{"compound": "Ru₂B₃", "space_group": "P6₃/mmc, no. 194", "system": "-1% (101̄0) biaxial strain", "method": "r2SCAN", "lattice constant c [Å]": 12.66, "density [g/cm³]": 8.416, "mean distance to the nearest neighbour [Å]": 2.040, "shortest distance from B to its first shell of neighbours [Å]": 1.849, "longest distance from B to its first shell of neighbours [Å]": 2.185, "strain normal to the (10-10) plane [%]": 0.773, "experiment": "unstrained Ru2B3 (W2B5 type, P63/mmc): a = 2.904, c = 12.812 Å (arc-melted, X-ray powder diffraction); unstrained Ru2B3 (hexagonal, P63/mmc): density 8.32 g/cm³ (theoretical density from lattice)"}
{"compound": "La₃YO₆", "space_group": "P3m1, no. 156", "system": "biaxially strained by +1% in the (0001) plane, cell otherwise fixed", "method": "PBE", "remark": "doubtful", "hole mass (harmonic mean over directions) [m_e]": 3.448}
{"compound": "AgCuAl₃", "space_group": "Cm, no. 8", "system": "uniaxial strain ε = +0.8% along [100]", "method": "RPBE+D3", "density of states within about 0.2 eV of the Fermi level [states/eV per atom]": 0.320}
{"compound": "ordered IrNiSi₀.₅Ge₁.₅", "space_group": "Pm, no. 6", "system": "at 8 GPa", "method": "PBE", "remark": "doubtful: the k-mesh, or the interpolation on it, may be too coarse", "density of states within about 0.2 eV of the Fermi level [states/eV per atom]": 0.370}
{"compound": "B₃N₂As", "space_group": "C2/m, no. 12", "method": "LDA", "formation energy [eV/atom]": -0.8}
{"compound": "cubic inverse perovskite Ca₃SiO", "method": "MS2", "volume [Å³/atom]": 21, "experiment": "Ca3SiO (Pnma): volume 20.98 Å³/atom (diffraction)"}
{"compound": "GaAlO₃", "space_group": "R3̄c, no. 167", "method": "PBE+D3(BJ)", "theoretical band gap [eV]": 2.8, "experiment": "GaAlO3 (alloy, R-3c): band gap 6.45 eV (film, XPS energy-loss onset)"}
{"compound": "zeta-Fe2N-type ditungsten carbide", "system": "-2.4% (001) biaxial strain", "method": "r2SCAN", "density of states within about 0.4 eV of the Fermi level [states/eV per atom]": 0.429, "energy relative to the unstrained cell [meV/atom]": 29.82, "mean in-plane stress, positive in tension [GPa]": -16.57}
{"compound": "CdFe₄P₄S", "space_group": "I4/mmm, no. 139", "method": "MACE-MPA-0 (machine-learned potential)", "formation energy [eV/atom]": 0.1}
{"compound": "EuIn₂Al₂", "space_group": "Imm2, no. 44", "method": "LAK", "formation energy [eV/atom]": -0.2}
{"compound": "Sn₂SbAuSe₅", "space_group": "P3m1, no. 156", "method": "PET-OMAD-S (machine-learned potential)", "remark": "without LO-TO splitting", "highest zone-center phonon [cm-1]": 187}
{"compound": "Al₃BP₂As₂", "space_group": "Pmm2, no. 25", "method": "PBEsol", "volume [Å³/atom]": 19}
{"compound": "Ti2MoN3", "space_group": "P-3m1", "system": "at 20 GPa", "method": "PBEsol", "change in volume [%]": -5.363}
{"compound": "InAl3P4", "space_group": "P3m1", "system": "+3% biaxial strain in the (11-20) plane", "method": "PBE", "electron effective mass [m_e]": 0.41}
{"compound": "La₂FeAlO₆", "space_group": "P4/mmm, no. 123", "system": "at 8 GPa", "method": "PBEsol", "volume [Å³/atom]": 10}
{"compound": "sodium selenate", "space_group": "Fddd, no. 70", "method": "HSE06", "theoretical smallest direct gap [eV]": 5.322}